DFT results

Experimentally, AlN (P63mc) at ambient pressure has a volume of 10.43 Å³/atom (diffraction). PET-OMAD-S (machine-learned potential) predicts that aluminum nitride (under 10 GPa) has a volume of 10.0 Å³ per atom.